[r2SCAN] SrSi(210) slab (Pnma): barrier to splitting gaseous NH3 in r2SCAN = 0.02 eV, barrier to splitting adsorbed NH3 in r2SCAN = 0.81 eV, transition-state energy for splitting NH3 in r2SCAN = 0.02 eV, adsorption energy of whole NH3 in r2SCAN = -0.80 eV, energy of NH3's fragments side by side in r2SCAN = -1.12 eV
[r2SCAN] SmCoSi2 (Cmcm) (remark: 4f moments left out): net magnetic moment = 0.00 μB/atom
[r²SCAN+rVV10] β-ZrSi (Cmcm): volume = 17.5 Å³/atom; vs expt.: volume = 17.49 Å³/atom (diffraction)
[r²SCAN+rVV10] ZnS (P4/nmm): density = 4.20 g/cm³, energy above competing phases = 266 meV/atom, cohesive energy = 3.09 eV/atom; vs expt.: ZnS (phase not stated): density = 4.09 g/cm³ (298 K, CVD); ZnS (zinc blende, F-43m): cohesive energy = 609 kJ/mol
[HSE06] ThTeF2 (Cmcm): computed least direct gap = 2.88 eV
[r2SCAN] KAlMo2O8 (P-3m1): volume = 15.6 Å³/atom
[r²SCAN+rVV10] KAuTe(11-22) slab (P63/mmc): surface energy = 0.40 J/m2
[r²SCAN+rVV10] orthorhombic CaZrO3 (Pnma): hole self-trapping energy = 0.67 eV, depth of the self-trapped hole's level = 1.82 eV
[r²SCAN+rVV10] Ba4NTe2F (P4mm): formation energy = -2.05 eV/atom
[PBE] ThPb3 (Pm-3m): density = 11.89 g/cm³, energy above competing phases = -7 meV/atom, cohesive energy = 4.01 eV/atom, states at Fermi level = 0.85 per eV per atom; vs expt.: density = 12.38 g/cm³ (L12, 298 K, X-ray powder diffraction)
[band-to-band tunnelling in the simulated diode, from HSE06-matched PBE bands] 0.85 µm layer of doped (1 × 10¹⁵/cm³) In2AsP: log10 of the tunnelling current at breakdown = -0.417 A/cm²
[r²SCAN+rVV10] LiOsP (P4/nmm): volume = 15.3 Å³/atom